According to rSCAN, orthorhombic In3GaAl2P6 (indium gallium aluminum phosphide) [C222] (remark: doubtful) has a CBM effective mass of 0.19 m_0. According to r2SCAN+D4, hexagonal intermetallic Au3Ag3Al2 [P-62m] has a density of states within about 0.4 eV of the Fermi energy of 0.204 states/eV per atom. At the BEEF-vdW level, a Ru_Pu^× center in cubic intermetallic PuRu2 [Fd-3m] (Ru-rich limit, 24-atom supercell) (remark: doubtful: it includes the strain energy of another functional's geometry) shows a defect formation enthalpy ΔHf of 6.68 eV. According to DFT-PBEsol, a Ru_Li center in ferroelectric TaLiO3 [R3c] (1-in-8 replacement) (remark: doubtful) has a M_tot per cell of 0.364 μB and a largest on-site spin moment of 0.100 μB. According to DFT-PBEsol, a Zr_Ta^× center in tetragonal intermetallic ZrTaNb2 [P4/mmm] (periodic cell with 32 atoms) has a density of states within about 0.4 eV of the Fermi energy of 1.469 states/eV per atom. At the DFT (r2SCAN) level, a Bi_S^× center in rhombohedral BiKSTe [R3m] (periodic cell with 28 atoms) shows a M_tot per cell of 1 μB and a largest on-site spin moment of 0.335 μB. According to DFT-PBEsol, the (100) facet of tetragonal BaMoFeP2 (barium molybdenum iron phosphide) [I-4m2] (7.7 Å thin film) has a work function Φ of 3.63 eV. According to DFT-PBEsol, a (100) film of Cd3Zn2S5 (about 8 Å thick ({110} on the underlying cubic axes), with O for the outermost S) has a mean distance to the closest neighbouring atom of 2.106 Å, an out-of-plane distance between the outermost atoms of 5.064 Å and a shortest interatomic distance between a substituted site and the remainder of the film of 1.922 Å. According to DFT-PBEsol, a (110) thin film of CaSnO3 (calcium tin oxide) (film thickness ~12 Å, plane indexed on the ordered lattice, Pb replacing the outermost Ca atoms) has an ionization potential (IP) of 5.89 eV. According to rev-vdW-DF2, an O_i^× center in trigonal ordered Cd0.125Zn0.875O [P3m1] (relative to the pure elements, supercell of 48 atoms) (remark: doubtful: it includes the strain energy of another functional's geometry) has a defect formation enthalpy ΔHf of 1.46 eV. According to DFT (r2SCAN), a v_S^× center (next to 1 Mg and 3 Y) in rhombohedral Mg2Y3CrS8 (magnesium yttrium chromium sulfide) [R-3m] (periodic cell with 28 atoms) (remark: doubtful) has a calculated widest band gap in the vicinity of the Fermi level of 0.969 eV. At the DFT (r2SCAN) level, a P_Te center in a sheet of GeTiTe3 (1-in-24 replacement) shows an out-of-plane distance between the outermost atoms of 3.705 Å and an average distance from the impurity site to the 3 nearest atoms of 2.373 Å. At the r2SCAN+rVV10 level, the (11-20) surface of La2PtAl [R3m] (13.6 Å film) shows a work function Φ of 3.32 eV. According to MACE-MPA-0 (machine-learned potential), the (100) facet of tetragonal BaMnFeP2 (barium manganese iron phosphide) [I-4m2] (5.7 Å thin film) has a specific surface energy of 1.31 J/m^2. According to WC, tetragonal intermetallic TaRhNiCu(100) surface [I-4m2] (7.6 Å thin film) (remark: doubtful: it includes the strain energy of another functional's geometry) has a specific surface energy of 3.00 J/m^2. According to DFT-PBEsol, monoclinic ordered Ba0.5Sr0.5SnZnSb2 [Cm] has a density of states within about 0.4 eV of the Fermi energy of 0.201 states/eV per atom and an energy of mixing ΔE_mix (reference states: BaSnZnSb2 and SrSnZnSb2, both in space group Cmc21) of 3.281 meV per atom. According to DFT-PBEsol, a v_S^× center (site 6 of 7) in a sheet of Mo3Nb2S7Se3 (periodic cell with 30 atoms) has a density of states within about 0.4 eV of the Fermi energy of 0.445 states/eV per atom. At the r2SCAN+rVV10 level, a v_Al^× center (12-fold site) in tetragonal intermetallic NbCoAl5 [P4/mmm] (relative to the pure elements, supercell of 28 atoms) shows a defect formation enthalpy ΔHf of 1.06 eV. According to DFT-PBEsol, an Al_Re center in orthorhombic Re2K4OCl10 [Fmmm] (1-in-4 replacement) (remark: not the ground state) has a calculated widest band gap in the vicinity of the Fermi level of 1.228 eV and a calculated occupied-unoccupied gap of 0.085 eV. According to DFT-PBEsol, tetragonal intermetallic Ti2Ga5(100) surface [P4/mbm] (4.5 Å thin film) has a work function Φ of 3.87 eV. At the PBEsol+DMFT level, rhombohedral intermetallic La3CoBi [R-3m] shows a largest long-lived d-shell local moment in the paramagnetic state of 0.048 μB, an instantaneous d-shell moment (maximum over sites) of 1.381 μB and a mass enhancement factor of 1.032. According to HISS, an In_Se^× center (next to 1 Ge and 3 In) in rhombohedral ordered Sn0.5Ge0.5In2Se4 [R3m] (periodic cell with 28 atoms) has a density of states within about 0.4 eV of the Fermi energy of 0.141 states/eV per atom. According to r2SCAN+SOC, a Bi_Ta center in A15 SnTa3 (1-in-24 replacement) has a density of states within about 0.4 eV of the Fermi energy of 0.709 states/eV per atom. According to GAM, a v_Sn^× center (site 1 of 2) in monoclinic PbSnO3 (lead tin oxide) [C2/c] (periodic cell with 40 atoms) has a calculated widest band gap in the vicinity of the Fermi level of 0.980 eV and a calculated occupied-unoccupied gap of 0.980 eV. Experimentally, undoped PbSnO3 (Fd-3m) has a band gap of 2.8 eV (powder, UV-vis diffuse reflectance).